First-principles data

tetragonal W3ReO12 (P4/mmm) by PBE => atomic volume 14.0 Å3/atom
tetragonal Mn6SnGeC2 (P4/mmm), biaxial ε_∥ = -1.5%, (001) plane by PBEsol => atomic volume 10.7 Å3/atom
rhombohedral ordered GeS0.5Se0.5 (R-3m) by PBEsol => atomic volume 20.2 Å3/atom
cubic perovskite barium zirconium oxide, uniaxially strained by +1% along [111] by rigid-ion Morse (force field) => atomic volume 14.8 Å3/atom; vs lab value: unstrained BaZrO3 (Pm-3m): volume = 14.73 Å³/atom (diffraction)
orthorhombic Nb2MoReS8 (Pmm2), uniaxially strained by +0.8% along [100] by PBE+D3(BJ) => atomic volume 17.8 Å3/atom
orthorhombic elemental selenium (Se) (Pmma) by PET-MAD-S 1.6 (machine-learned potential) (remark: doubtful: it relaxed to a cell whose proportions differ from the given one's by over 8%) => atomic volume 25.0 Å3/atom; vs lab value: Se (P21/c): volume = 28.47 Å³/atom (173 K, diffraction)
tetragonal copper monoxide (CuO) (P42/mmc), biaxial ε_∥ = +1.5%, (001) plane by vdW-DF-cx => atomic volume 11.1 Å3/atom; vs lab value: unstrained CuO (C2/c): volume = 10.13 Å³/atom (diffraction)
orthorhombic InLi2F3 (Immm), under 4.5 GPa by PW91 => atomic volume 12.1 Å3/atom
NbW2MoS8 (P3m1), +1% biaxial strain in the (0001) plane by PBE+D3(BJ) => atomic volume 17.9 Å3/atom
cubic KSrZrNbO6 (F-43m) by MACE-MPA-0 (machine-learned potential) => atomic volume 14.1 Å3/atom
Sr3Zr2S4Te3 (I4mm) by MACE-MPA-0 (machine-learned potential) => atomic volume 31.3 Å3/atom
C15 ZrV2 (Fd-3m) by PBEsol => atomic volume 15.9 Å3/atom; vs lab value: volume = 17.23 Å³/atom (diffraction)
monoclinic Cd3STe2 (Cm), biaxial ε_∥ = -2.4%, (001) plane by r2SCAN => atomic volume 30.9 Å3/atom
rhombohedral ordered Sn0.5Ge0.5S (R-3m) by SevenNet-l3i5 (machine-learned potential) => atomic volume 22.7 Å3/atom
γ-TiCu, uniaxially strained by -2% along [001] by EAM (force field) => atomic volume 14.8 Å3/atom; vs lab value: unstrained TiCu (P4/nmm): volume = 14.22 Å³/atom (diffraction)
TaTiC2 (P-6m2), at 3 GPa by PET-OMAD-S (machine-learned potential) => atomic volume 10.3 Å3/atom
trigonal Sn2HfS5Se (P3m1) by rev-vdW-DF2 => atomic volume 23.3 Å3/atom
LaScCO (R3m) by PBE => atomic volume 15.6 Å3/atom
tetragonal ordered TiGa0.5Al0.5 (P4/mmm) by r2SCAN => atomic volume 15.8 Å3/atom
trigonal WSTe (P3m1) by optB88-vdW => atomic volume 22.4 Å3/atom
Ag2CO3 (P21/m), +3% biaxial strain in the (100) plane by PET-OMAD-S+D3(BJ) (machine-learned potential) => atomic volume 12.1 Å3/atom; vs lab value: unstrained Ag2CO3 (P21/m): volume = 12.57 Å³/atom (diffraction)
Mg2Pb (Fm-3m) by PBEsol => atomic volume 26.5 Å3/atom; vs lab value: volume = 26.62 Å³/atom (diffraction)
cubic TiMo (Pm-3m) by PBE => atomic volume 15.9 Å3/atom
Cu3PS4 (Pmn21) by r2SCAN => atomic volume 17.1 Å3/atom; vs lab value: volume = 17.52 Å³/atom (diffraction)